Calculated properties

Formula	Space group	Case	observed	Functional	Remark	Result
Na6S2O9	No. 139	-	-	HSE06 hybrid DFT	-	calculated max. energy gap near EF 4.727 eV; calculated ε(lowest unoccupied) − ε(highest occupied) 4.727 eV
BaRuSbO6	P312	neutral Cu interstitial, 27-atom cell	-	HSE06 hybrid DFT	-	calculated max. energy gap near EF 0.991 eV; calculated ε(lowest unoccupied) − ε(highest occupied) 0.625 eV; net μ_spin per cell 8 μ_B; maximum site-projected spin moment 1.774 μ_B
AgCrTiS4	No. 3	titanium-site tantalum (TaTi) (site 2 of 2), 1 in 4	-	r2SCAN meta-GGA	-	calculated max. energy gap near EF 0.357 eV; calculated ε(lowest unoccupied) − ε(highest occupied) 0.000 eV
Cs2GeSe4	P-1	neutral Cs vacancy (site 1 of 2), 28-atom cell	-	HSE06 hybrid DFT	doubtful: the k-mesh, or the interpolation on it, may be too coarse	calculated max. energy gap near EF 2.514 eV
Sc3In3AlN7	No. 160	scandium-site hafnium (HfSc) (site 1 of 3), 1 in 9	-	HSE06 hybrid DFT	-	calculated max. energy gap near EF 1.806 eV; calculated ε(lowest unoccupied) − ε(highest occupied) 0.000 eV
cinnabar-type HgSe	-	-	HgSe (F-43m): band gap = 0.0 eV (zero-gap material)	HSE06 hybrid DFT	-	calculated max. energy gap near EF 2.104 eV; calculated ε(lowest unoccupied) − ε(highest occupied) 2.104 eV
zinc-blende InAs	F-43m	-	band gap = 0.35 eV (298 K)	r²SCANh	-	calculated max. energy gap near EF 0.627 eV; calculated ε(lowest unoccupied) − ε(highest occupied) 0.627 eV
CuPS3	No. 136	phosphorus-site tin (SnP), 1 in 8	undoped CuPS3 (P42/mnm): band gap = 2.2 eV (298 K, UV-vis diffuse reflectance)	DFT (PBEsol)	-	calculated max. energy gap near EF 1.014 eV; calculated ε(lowest unoccupied) − ε(highest occupied) 0.000 eV